Within DFT (r2SCAN), Li2SrB14 [P4/mbm] is found to have a B<sub>0</sub> of 154 GPa.
Ba<sub>6</sub>AgS<sub>5</sub> [P-3m1, trigonal] was studied in DFT-PBEsol, where its B<sub>0</sub> equals 40 GPa.
Within DFT (r2SCAN), Sc<sub>2</sub>Th<sub>2</sub>O<sub>7</sub> [Fd-3m, cubic] is found to have a B<sub>0</sub> of 189 GPa.
Ni<sub>11</sub>Ir<sub>24</sub>In [Pmmm, orthorhombic] was studied in DFT (r2SCAN), where its B<sub>0</sub> equals 313 GPa.
Within DFT (r2SCAN), MgNiIr4Zn2 [Pmm2] is found to have a B<sub>0</sub> of 224 GPa.
Within DFT (r2SCAN), LiRuO2 [C2/m] is found to have a B<sub>0</sub> of 131 GPa.
Within DFT-PBEsol, YTi<sub>3</sub>TaN<sub>5</sub> [Pmmn, orthorhombic] is found to have a B<sub>0</sub> of 265 GPa.
Sm<sub>2</sub>MnScO<sub>6</sub> [P-1, triclinic] was studied in r²SCAN+U, where its B<sub>0</sub> equals 176 GPa.
Within r²SCAN+rVV10, orthorhombic Bi2Se3 [Pnma] is found to have a B<sub>0</sub> of 31 GPa. Measurements on Bi2Se3 (R-3m) find a bulk modulus of 32.9 GPa (powder, equation-of-state fit).
MnAlSi [P4/nmm, tetragonal] was studied in DFT (r2SCAN), where its B<sub>0</sub> equals 135 GPa.
ScNi<sub>3</sub>Al<sub>2</sub> [P-3m1, trigonal] was studied in DFT (r2SCAN), where its B<sub>0</sub> equals 150 GPa.
Ge<sub>17</sub>Se<sub>2</sub> [P-3m1, trigonal] was studied in r²SCAN+rVV10, where its B<sub>0</sub> equals 70 GPa.
Within DFT-PBEsol, B1 titanium carbide is found to have a B<sub>0</sub> of 268 GPa. Experimentally, TiC (Fm-3m) has a bulk modulus of 242 GPa (NaCl structure, from elastic constants).
LaMgSiPS<sub>6</sub> [R3, rhombohedral] was studied in DFT (r2SCAN), where its B<sub>0</sub> equals 18 GPa.
Y<sub>3</sub>Pa<sub>3</sub>Ge<sub>2</sub>Si<sub>9</sub> [Pmma, orthorhombic] was studied in DFT (r2SCAN), where its B<sub>0</sub> equals 109 GPa.
Within DFT (r2SCAN), Ni<sub>8</sub>Ir<sub>15</sub>Au<sub>4</sub> [C2/m, monoclinic] is found to have a B<sub>0</sub> of 255 GPa.
Within DFT-PBEsol, Ti<sub>9</sub>Ta<sub>3</sub>Sn<sub>3</sub>C<sub>8</sub>As<sub>3</sub> [Pm, monoclinic] is found to have a B<sub>0</sub> of 141 GPa.
Within DFT (r2SCAN), Zr3C2Po [P63/mmc] is found to have a B<sub>0</sub> of 152 GPa.
Li<sub>7</sub>VAs<sub>4</sub> [C2/c, monoclinic] was studied in r²SCAN+rVV10, where its B<sub>0</sub> equals 41 GPa.
Within r²SCAN+rVV10, ScSBr [Pmmn, orthorhombic] is found to have a B<sub>0</sub> of 29 GPa.
Within DFT (r2SCAN), γ-magnesium orthogermanate is found to have a B<sub>0</sub> of 177 GPa. Measurements on it find a bulk modulus of 179 GPa (spinel, single crystal, 298 K, adiabatic).
Within DFT (r2SCAN), LiBa<sub>2</sub>Sr<sub>4</sub>CuZnSc<sub>4</sub>O<sub>10</sub>Te<sub>4</sub> [C222, orthorhombic] is found to have a B<sub>0</sub> of 80 GPa.
KBa<sub>4</sub>Sr<sub>3</sub>Ir<sub>4</sub>Ta<sub>4</sub>O<sub>24</sub> [P-43m, cubic] was studied in DFT (r2SCAN), where its B<sub>0</sub> equals 194 GPa.
Tl<sub>2</sub>Ba<sub>5</sub>Mn<sub>5</sub>(SO<sub>4</sub>)<sub>12</sub> [P1, triclinic] was studied in r²SCAN+U, where its B<sub>0</sub> equals 36 GPa.